First-principles data

According to HSE, BSb (boron antimonide) (#216) has a theoretical direct band gap of 3.605 eV.

According to GLLB-SC, marcasite-type OsP2 (Pnnm) has a theoretical direct band gap of 1.774 eV.

At the HSE06+D3(BJ) level, CaGaSnH (P3m1) shows a theoretical direct band gap of 1.533 eV.

At the r2SCANh level, B1 strontium sulfide ([001], [110] shear strain component = +3%) shows a theoretical direct band gap of 3.874 eV. As measured, unstrained SrS (NaCl structure, Fm-3m) has a smallest direct gap of 4.83 eV (2 K, at X).

According to GW (G₀W₀@PBEsol), B1 lithium fluoride has a theoretical direct band gap of 13.57 eV. Experiment gives it a band gap of 13.6 eV (direct).

According to GGA-PBEsol, perovskite cesium calcium fluoride has a theoretical direct band gap of 7.073 eV.

According to GW (G₀W₀@PBE), antifluorite dicalcium silicide has a theoretical direct band gap of 1.133 eV. When Ca2Si (Pnma) is measured, the band gap is 0.9 eV (298 K, from conductivity slope or optical absorption edge, not stated which).

According to GW (G₀W₀@PBE), zinc-blende SiGe (1 GPa) has a theoretical direct band gap of 2.358 eV.

According to HSE06@PBE, zinc-blende gallium arsenide has a theoretical direct band gap of 1.127 eV. Experimentally, GaAs (F-43m) has a band gap of 1.42 eV (cubic, direct).

According to HSE06@PBE, BN (F-43m) (+1% biaxial strain in the (111) plane, other dimensions held) has a theoretical direct band gap of 10.41 eV. Experiment gives BN (hexagonal (layered), P63/mmc) a smallest direct gap of 6.42 eV (film, 300 K, photocurrent excitation spectroscopy).

According to GGA-PBE, AlBN2 (P-4m2) (+3% shear strain between [001] and [100]) has a theoretical direct band gap of 3.151 eV.

According to DFT-LDA, CdMgSe2 (R3m) has a theoretical direct band gap of 1.209 eV.

According to GGA-PBEsol, thallium indium disulfide-II has a theoretical direct band gap of 1.012 eV. In the lab, TlInS2 (layered, C2/c) shows a smallest direct gap of 2.58 eV (10 K, absorption and reflection spectroscopy).

At the HSE06@PBE level, hexagonal lanthana (#164) shows a theoretical direct band gap of 5.815 eV. Experiment gives La2O3 (C-form, Ia-3) an optical gap of 5.6 eV (film, onset of strong absorption, UV absorption edge).

According to HSEsol, MgHgS2 (P-4m2) (on the lattice of CdHgS2) has a theoretical direct band gap of 1.896 eV.

At the GW (G₀W₀@PBE) level, rock-salt SrO (Fm-3m) (at 6 GPa) shows a theoretical direct band gap of 4.963 eV. In the lab, SrO (Fm-3m) shows a smallest direct gap of 5.79 eV (at X, at an unstated temperature, by optical measurements, on a single crystal).

According to HSE06@PBE, CdHgS$_{2}$ (#160) (lattice parameters set to HgZnS$_{2}$ values) has a theoretical direct band gap of 1.305 eV.

At the r²SCAN level, GaAl2P3 (P3m1) shows a theoretical direct band gap of 2.539 eV.

According to B3LYP, InBN$_{2}$ (#115) has a theoretical direct band gap of 2.456 eV.

At the PBE+D3(BJ) level, B3 zinc oxide shows a theoretical direct band gap of 0.648 eV. Experimentally, it has a band gap of 3.27 eV (zinc blende).

According to GW (G₀W₀@PBE), rhombohedral BTO (#160) (+3% [0001] uniaxial strain, lateral dimensions fixed) has a theoretical direct band gap of 4.477 eV. Experiment gives unstrained BaTiO3 (P4mm) a smallest direct gap of 3.05 eV (298 K, optical absorption).

According to GW (G₀W₀@PBE), zinc-blende boron phosphide ((001)-plane biaxial strain: -1.2%) has a theoretical direct band gap of 4.263 eV. Measurements on BP (F-43m) find a smallest direct gap of 4.25 eV (film, photo- and electroreflectance).

According to PBE+D3(BJ), rhombohedral LAO (#167) ((0001)-plane biaxial strain: -0.5%) has a theoretical direct band gap of 3.930 eV. As measured, unstrained LaAlO3 (perovskite, R-3c) has a band gap of 5.6 eV.

According to PBE0@PBE, CuAu-ordered AlGaN$_{2}$ has a theoretical direct band gap of 4.826 eV.